DFT (PBEsol) predicts that cubic LiCuS in F-43m, #216 has a cell parameter a of 5.484 Å, a density of 4.130 g/cm³ and an avg. NN distance r<sub>NN</sub> of 2.375 Å.
rev-vdW-DF2 gives trigonal VSn<sub>2</sub>S<sub>5</sub>Se in P3m1, #156 a cell parameter a of 3.585 Å, a lattice constant c of 17.55 Å, a density of 4.486 g/cm³, an avg. NN distance r<sub>NN</sub> of 2.531 Å, a shortest Sn–neighbor distance in the first coordination shell of 2.566 Å and a distance from Sn to its farthest first-shell neighbor of 2.569 Å.
DFT (PBE) gives orthorhombic HfZrS<sub>3</sub>O in Amm2, #38 a cell parameter a of 3.557 Å, a lattice parameter b of 8.698 Å, a lattice constant c of 7.664 Å, a density of 5.349 g/cm³ and an avg. NN distance r<sub>NN</sub> of 2.327 Å.
DFT (PBEsol) predicts that rhombohedral AuIn in R-3m, #166 has a cell parameter a of 3.603 Å, a lattice constant c of 11.48 Å, a density of 12.03 g/cm³ and an avg. NN distance r<sub>NN</sub> of 2.827 Å.
DFT (PBE) gives orthorhombic Ta<sub>7</sub>TiC<sub>8</sub> in Pmmm, #47 ((001) biaxial strain, ε = -0.8%) a cell parameter a of 3.129 Å, a lattice parameter b of 4.435 Å, a lattice constant c of 12.66 Å, a density of 13.33 g/cm³, an avg. NN distance r<sub>NN</sub> of 2.212 Å and a shortest C–neighbor distance in the first coordination shell of 2.203 Å.
DFT (PBEsol) gives trigonal EuCdZnP<sub>2</sub> in P3m1, #156 ((11-20) biaxial strain, ε = -1.5%) a cell parameter a of 4.123 Å, a lattice constant c of 6.749 Å, a density of 6.464 g/cm³, an avg. NN distance r<sub>NN</sub> of 2.578 Å, a shortest Zn–neighbor distance in the first coordination shell of 2.472 Å and a distance from Zn to its farthest first-shell neighbor of 2.684 Å.
DFT (PBEsol) gives ZrWO5 in I4mm (at 6 GPa) a cell parameter a of 5.278 Å, a lattice constant c of 9.347 Å, a density of 4.529 g/cm³, an avg. NN distance r<sub>NN</sub> of 1.849 Å, a shortest Zr–neighbor distance in the first coordination shell of 1.963 Å and a distance from Zr to its farthest first-shell neighbor of 1.995 Å.
DFT (PBEsol) predicts that rhombohedral Al<sub>4</sub>Hf<sub>3</sub>C<sub>6</sub> in R-3m, #166 has a cell parameter a of 3.301 Å, a lattice constant c of 48.65 Å, a density of 7.762 g/cm³, an avg. NN distance r<sub>NN</sub> of 2.109 Å, a shortest Al–neighbor distance in the first coordination shell of 1.934 Å and a distance from Al to its farthest first-shell neighbor of 2.183 Å.
r2SCAN meta-GGA predicts that AgLiTa2S6 in Cmmm has a cell parameter a of 9.187 Å, a lattice parameter b of 9.211 Å, a lattice constant c of 4.749 Å, a density of 5.529 g/cm³ and an avg. NN distance r<sub>NN</sub> of 2.486 Å.
DFT (PBEsol) predicts that Zr5CN4 in R-3m has a cell parameter a of 3.239 Å, a lattice constant c of 39.56 Å, a density of 7.262 g/cm³, an avg. NN distance r<sub>NN</sub> of 2.280 Å, a shortest C–neighbor distance in the first coordination shell of 2.289 Å and a distance from C to its farthest first-shell neighbor of 2.289 Å.
DFT (PBEsol) gives ZrTaGe2 in Pmm2 (-1.6% uniaxial strain along [010]) a cell parameter a of 3.072 Å, a lattice parameter b of 4.249 Å, a lattice constant c of 5.395 Å, a density of 9.842 g/cm³, an avg. NN distance r<sub>NN</sub> of 2.754 Å and a shortest Ta–neighbor distance in the first coordination shell of 2.728 Å.
DFT (PBEsol) predicts that rhombohedral HfSi<sub>3</sub>O<sub>8</sub> in R3m, #160 has a cell parameter a of 5.440 Å, a lattice constant c of 27.81 Å, a density of 2.731 g/cm³ and an avg. NN distance r<sub>NN</sub> of 1.639 Å.
PBE+D3(BJ) gives trigonal Zn<sub>2</sub>NCl in P3m1, #156 ((0001) biaxial strain, ε = +1%) a cell parameter a of 3.478 Å, a lattice constant c of 6.430 Å, a density of 4.442 g/cm³, an avg. NN distance r<sub>NN</sub> of 2.061 Å, a shortest N–neighbor distance in the first coordination shell of 1.885 Å and a distance from N to its farthest first-shell neighbor of 2.024 Å.
r2SCAN meta-GGA predicts that monoclinic Sc<sub>3</sub>GaN<sub>4</sub> in C2/m, #12 (under 6 GPa pressure) has a cell parameter a of 10.29 Å, a lattice parameter b of 3.118 Å, a lattice constant c of 5.418 Å, a density of 5.047 g/cm³, an avg. NN distance r<sub>NN</sub> of 2.181 Å and an average of the 6 shortest interatomic distances from the Ga site of 2.180 Å.
PBE+D3(BJ) gives trigonal Ti<sub>2</sub>S<sub>3</sub>Te in P3m1, #156 a cell parameter a of 3.364 Å, a lattice constant c of 12.23 Å, a density of 4.427 g/cm³, an avg. NN distance r<sub>NN</sub> of 2.481 Å, a shortest S–neighbor distance in the first coordination shell of 2.370 Å and a distance from S to its farthest first-shell neighbor of 2.454 Å.
DFT (PBEsol) gives BaZrO3 in I4/mcm (-1% uniaxial strain along [001]) a cell parameter a of 5.926 Å, a lattice constant c of 8.297 Å, a density of 6.305 g/cm³, an avg. NN distance r<sub>NN</sub> of 2.243 Å and a mean lateral strain ε<sub>lat</sub> of 0.254 %. Experimentally, unstrained BaZrO3 (Pm-3m) has a density of 6.26 g/cm³ (pycnometry).
PBE+D3(BJ) predicts that trigonal Mo<sub>2</sub>S<sub>3</sub>Se in P3m1, #156 has a cell parameter a of 3.179 Å, a lattice constant c of 12.23 Å, a density of 5.693 g/cm³, an avg. NN distance r<sub>NN</sub> of 2.421 Å, a shortest Mo–neighbor distance in the first coordination shell of 2.397 Å and a distance from Mo to its farthest first-shell neighbor of 2.518 Å.
DFT (PBE) gives hexagonal TaRuN<sub>2</sub> in P-6, #174 (under 3 GPa pressure) a cell parameter a of 5.150 Å, a lattice constant c of 5.754 Å, a density of 11.69 g/cm³, an avg. NN distance r<sub>NN</sub> of 2.035 Å, a shortest Ta–neighbor distance in the first coordination shell of 2.141 Å and a distance from Ta to its farthest first-shell neighbor of 2.166 Å.
PBE+U predicts that cubic InVO<sub>2</sub> in Fd-3m, #227 has a cell parameter a of 9.524 Å.
DFT (PBE) gives orthorhombic LiLaPbP<sub>2</sub> in Pmmm, #47 (ε_[100] = +1.5%, uniaxial) a cell parameter a of 4.141 Å, a lattice parameter b of 4.152 Å, a lattice constant c of 6.513 Å, a density of 6.152 g/cm³, an avg. NN distance r<sub>NN</sub> of 2.709 Å and a shortest La–neighbor distance in the first coordination shell of 3.144 Å.
DFT (PBEsol) gives β-TeO<sub>3</sub> ((0001) biaxial strain, ε = -4.5%) a cell parameter a of 4.742 Å, a lattice constant c of 13.53 Å, a density of 6.642 g/cm³, an avg. NN distance r<sub>NN</sub> of 1.928 Å, a shortest Te–neighbor distance in the first coordination shell of 1.928 Å and a distance from Te to its farthest first-shell neighbor of 1.928 Å. In experiments on unstrained TeO3 (R-3c), a = 4.9, c = 13.02 Å (powder X-ray diffraction) and the density is 5.07 g/cm³.
DFT (PBEsol) predicts that CaCo2ZrO6 in R32 (at 3 GPa) has a cell parameter a of 5.255 Å, a lattice constant c of 11.89 Å, a density of 6.045 g/cm³, an avg. NN distance r<sub>NN</sub> of 1.928 Å, a shortest Co–neighbor distance in the first coordination shell of 1.870 Å and a distance from Co to its farthest first-shell neighbor of 1.897 Å.
rev-vdW-DF2 gives ScGe2SbTe5 in P3m1 a cell parameter a of 4.214 Å, a lattice constant c of 17.04 Å, a density of 6.019 g/cm³ and an avg. NN distance r<sub>NN</sub> of 2.929 Å.
DFT (PBEsol) gives Fe5Co3 in Im-3m (-1.5% biaxial strain in the (111) plane) a cell parameter a of 5.567 Å, a density of 8.782 g/cm³, an avg. NN distance r<sub>NN</sub> of 2.397 Å, a shortest Fe–neighbor distance in the first coordination shell of 2.397 Å, a distance from Fe to its farthest first-shell neighbor of 2.451 Å and an out-of-plane strain normal to (111) of 0.993 %.